Computed values

Task: estimate the HSE06 result for Ni6CrO8 (space group Cmmm).
Answer: HSE06 maximum zone-center phonon frequency without the non-analytical term correction 612 1/cm, HSE06 integrated intensity of the strongest infrared band 1910 km/mol per formula unit, volume-normalized sum of all IR mode intensities calculated with HSE06 59.99 km/mol per Å³, HSE06 intensity of the strongest IR band as a share of the total IR intensity 22 % and ν (strongest IR line, HSE06) 440 1/cm

Q: What does HSE06+D3 give for SnS (space group Pnma)?
A: The HSE06 maximum zone-center phonon frequency without the non-analytical term correction is 300 1/cm, the HSE06 intensity of the strongest IR band as a share of the total IR intensity is 38 %, the HSE06 integrated intensity of the strongest infrared band is 674 km/mol per formula unit and the volume-normalized sum of all IR mode intensities calculated with HSE06 is 38.23 km/mol per Å³.

Q: What does HSE06 give for PbNi2F6 (space group P-31m)?
A: The HSE06 maximum zone-center phonon frequency without the non-analytical term correction is 454 1/cm, the HSE06 integrated intensity of the strongest infrared band is 980 km/mol per formula unit, the volume-normalized sum of all IR mode intensities calculated with HSE06 is 17.62 km/mol per Å³, the HSE06 intensity of the strongest IR band as a share of the total IR intensity is 43 % and the ν (strongest IR line, HSE06) is 345 1/cm.

Q: What does HSE06 give for Ag2MgGeS4 (space group I-42m)?
A: The HSE06 maximum zone-center phonon frequency without the non-analytical term correction is 381 1/cm, the HSE06 integrated intensity of the strongest infrared band is 722 km/mol per formula unit, the volume-normalized sum of all IR mode intensities calculated with HSE06 is 12.32 km/mol per Å³, the HSE06 intensity of the strongest IR band as a share of the total IR intensity is 32 % and the ν (strongest IR line, HSE06) is 371 1/cm.

Task: estimate the HSE06 result for Ba6SrZr(BO3)6 (space group R-3).
Answer: HSE06 maximum zone-center phonon frequency without the non-analytical term correction 1341 1/cm, HSE06 integrated intensity of the strongest infrared band 6860 km/mol per formula unit, volume-normalized sum of all IR mode intensities calculated with HSE06 56.12 km/mol per Å³ and HSE06 intensity of the strongest IR band as a share of the total IR intensity 26 %

Task: estimate the HSE06+D3 result for ICl3 (space group Pnma).
Answer: HSE06 maximum zone-center phonon frequency without the non-analytical term correction 380 1/cm

Task: estimate the HSE06+D3 result for K2O (space group P-3m1).
Answer: HSE06 maximum zone-center phonon frequency without the non-analytical term correction 270 1/cm, HSE06 intensity of the strongest IR band as a share of the total IR intensity 75 %, HSE06 integrated intensity of the strongest infrared band 712 km/mol per formula unit, volume-normalized sum of all IR mode intensities calculated with HSE06 14.75 km/mol per Å³ and ν (strongest IR line, HSE06) 270 1/cm

Q: What does HSE06 give for Rb2KBi2ScS6 (space group P-3m1)?
A: The HSE06 maximum zone-center phonon frequency without the non-analytical term correction is 329 1/cm, the HSE06 integrated intensity of the strongest infrared band is 2852 km/mol per formula unit, the volume-normalized sum of all IR mode intensities calculated with HSE06 is 20.35 km/mol per Å³, the HSE06 intensity of the strongest IR band as a share of the total IR intensity is 44 % and the ν (strongest IR line, HSE06) is 127 1/cm.

Task: estimate the HSE06+D3 result for InAsSe (space group Pnma).
Answer: HSE06 maximum zone-center phonon frequency without the non-analytical term correction 273 1/cm, HSE06 intensity of the strongest IR band as a share of the total IR intensity 35 %, HSE06 integrated intensity of the strongest infrared band 164 km/mol per formula unit, volume-normalized sum of all IR mode intensities calculated with HSE06 6.32 km/mol per Å³ and ν (strongest IR line, HSE06) 189 1/cm

Q: What does HSE06 give for MgS2 (space group Pa-3)?
A: The HSE06 maximum zone-center phonon frequency without the non-analytical term correction is 521 1/cm, the HSE06 integrated intensity of the strongest infrared band is 464 km/mol per formula unit, the volume-normalized sum of all IR mode intensities calculated with HSE06 is 15.68 km/mol per Å³, the HSE06 intensity of the strongest IR band as a share of the total IR intensity is 52 % and the ν (strongest IR line, HSE06) is 288 1/cm.

Task: estimate the HSE06 result for BaIr2O6 (space group P-31m).
Answer: HSE06 maximum zone-center phonon frequency without the non-analytical term correction 697 1/cm

Task: estimate the HSE06 result for Ba3IrO6 (space group C2/m).
Answer: HSE06 maximum zone-center phonon frequency without the non-analytical term correction 748 1/cm, dS/dΩ of the strongest Raman line with ω > 50 cm⁻¹ (HSE06) 522.1 10⁻⁹ per cm and steradian, total Raman scattering efficiency above 50 cm⁻¹ (HSE06, LO modes excluded) 1615.5 10⁻⁹ per cm and steradian, area of the most intense Raman band as a percentage of the total spectral area (HSE06) 32 % and frequency of the highest-intensity Raman-active mode at the HSE06 level 748 1/cm

Q: What does HSE06+D3 give for SbBrCl2 (space group Pnma)?
A: The HSE06 maximum zone-center phonon frequency without the non-analytical term correction is 351 1/cm, the HSE06 intensity of the strongest IR band as a share of the total IR intensity is 38 %, the HSE06 integrated intensity of the strongest infrared band is 247 km/mol per formula unit, the volume-normalized sum of all IR mode intensities calculated with HSE06 is 5.50 km/mol per Å³ and the ν (strongest IR line, HSE06) is 288 1/cm.

Task: estimate the HSE06 result for orthorhombic CuGeO3 (remark: relaxed again to an a axis 10% longer than its try's).
Answer: HSE06 maximum zone-center phonon frequency without the non-analytical term correction 896 1/cm, HSE06 integrated intensity of the strongest infrared band 640 km/mol per formula unit, volume-normalized sum of all IR mode intensities calculated with HSE06 36.90 km/mol per Å³ and HSE06 intensity of the strongest IR band as a share of the total IR intensity 26 %
Measurements on it find a highest zone-centre phonon of 880 cm⁻¹ (orthorhombic, powder, 300 K, FT-Raman spectroscopy).

Q: What does HSE06 give for β-Si3N4?
A: The HSE06 maximum zone-center phonon frequency without the non-analytical term correction is 1077 1/cm, the HSE06 integrated intensity of the strongest infrared band is 4885 km/mol per formula unit, the volume-normalized sum of all IR mode intensities calculated with HSE06 is 127.02 km/mol per Å³, the HSE06 intensity of the strongest IR band as a share of the total IR intensity is 53 % and the ν (strongest IR line, HSE06) is 902 1/cm.
In the lab, it shows a highest zone-centre phonon of 1047 cm⁻¹ (Raman).

Q: What does HSE06 give for AgZn2AlSe4 (space group I-42m)?
A: The HSE06 maximum zone-center phonon frequency without the non-analytical term correction is 362 1/cm, the HSE06 integrated intensity of the strongest infrared band is 595 km/mol per formula unit, the volume-normalized sum of all IR mode intensities calculated with HSE06 is 9.10 km/mol per Å³, the HSE06 intensity of the strongest IR band as a share of the total IR intensity is 34 % and the ν (strongest IR line, HSE06) is 351 1/cm.

Task: estimate the HSE06 result for MgTiN2 (space group I41/amd).
Answer: HSE06 maximum zone-center phonon frequency without the non-analytical term correction 613 1/cm

Q: What does HSE06 give for CuZn4O5 (space group I-4)?
A: The HSE06 maximum zone-center phonon frequency without the non-analytical term correction is 563 1/cm, the HSE06 integrated intensity of the strongest infrared band is 2428 km/mol per formula unit, the volume-normalized sum of all IR mode intensities calculated with HSE06 is 47.85 km/mol per Å³, the HSE06 intensity of the strongest IR band as a share of the total IR intensity is 43 % and the ν (strongest IR line, HSE06) is 340 1/cm.

Q: What does HSE06+D3 give for ZrS2 (space group P-3m1)?
A: The HSE06 maximum zone-center phonon frequency without the non-analytical term correction is 346 1/cm, the dS/dΩ of the strongest Raman line with ω > 50 cm⁻¹ (HSE06) is 3432.0 10⁻⁹ per cm and steradian, the area of the most intense Raman band as a percentage of the total spectral area (HSE06) is 83 %, the total Raman scattering efficiency above 50 cm⁻¹ (HSE06, LO modes excluded) is 4139.5 10⁻⁹ per cm and steradian and the frequency of the highest-intensity Raman-active mode at the HSE06 level is 339 1/cm.
In experiments on ZrS2 (P-3m1), the highest zone-centre phonon is 335 cm⁻¹ (Raman at room temperature).

Task: estimate the HSE06 result for Mg6GeSe2S6 (space group Fm-3m).
Answer: HSE06 maximum zone-center phonon frequency without the non-analytical term correction 387 1/cm, HSE06 integrated intensity of the strongest infrared band 5219 km/mol per formula unit, volume-normalized sum of all IR mode intensities calculated with HSE06 25.90 km/mol per Å³, HSE06 intensity of the strongest IR band as a share of the total IR intensity 69 % and ν (strongest IR line, HSE06) 214 1/cm

Task: estimate the HSE06 result for SrMnBiH (space group P4/nmm).
Answer: HSE06 maximum zone-center phonon frequency without the non-analytical term correction 805 1/cm, HSE06 integrated intensity of the strongest infrared band 3178 km/mol per formula unit, volume-normalized sum of all IR mode intensities calculated with HSE06 67.64 km/mol per Å³ and HSE06 intensity of the strongest IR band as a share of the total IR intensity 51 %

Q: What does HSE06 give for Ba2CaLa2Ce3O12 (space group Amm2)?
A: The HSE06 maximum zone-center phonon frequency without the non-analytical term correction is 594 1/cm, the HSE06 integrated intensity of the strongest infrared band is 4411 km/mol per formula unit, the volume-normalized sum of all IR mode intensities calculated with HSE06 is 56.23 km/mol per Å³, the HSE06 intensity of the strongest IR band as a share of the total IR intensity is 24 % and the ν (strongest IR line, HSE06) is 227 1/cm.

Task: estimate the HSE06 result for stannite Ag2ZnGeS4.
Answer: HSE06 maximum zone-center phonon frequency without the non-analytical term correction 384 1/cm, HSE06 integrated intensity of the strongest infrared band 732 km/mol per formula unit, volume-normalized sum of all IR mode intensities calculated with HSE06 11.28 km/mol per Å³, HSE06 intensity of the strongest IR band as a share of the total IR intensity 37 % and ν (strongest IR line, HSE06) 362 1/cm